Calculated properties

At the PET-MAD-S 1.6 (machine-learned potential) level, HfZr3N4 in Fmmm shows a mean atomic volume of 12 A^3/atom.
According to PBEsol, cubic copper in Fm-3m has a mean atomic volume of 11 A^3/atom. When it is measured, the volume is 11.81 Å³/atom (diffraction).
According to PBE, orthorhombic AlIn3P2AsSb in Pmm2 has a mean atomic volume of 28 A^3/atom.
According to GFN1-xTB (tight binding), cubic B4AsN3 in P-43m has a mean atomic volume of 8 A^3/atom.
At the PET-OMAD-S+D3(BJ) (machine-learned potential) level, rhombohedral Sn3Se5S in R3 shows a mean atomic volume of 23 A^3/atom.
At the rigid-ion Morse (force field) level, orthorhombic perovskite scandium orthoaluminate shows a mean atomic volume of 9 A^3/atom. Experimentally, ScAlO3 (Pnma) has a volume of 9.30 Å³/atom (diffraction).
At the PBEsol level, tetragonal HfTi3O8 in I-42m shows a mean atomic volume of 10 A^3/atom.
At the PBEsol level, monoclinic SrCd2Sb2 in C2/m shows a mean atomic volume of 30 A^3/atom. Experimentally, SrCd2Sb2 (P-3m1) has a volume of 30.04 Å³/atom (diffraction).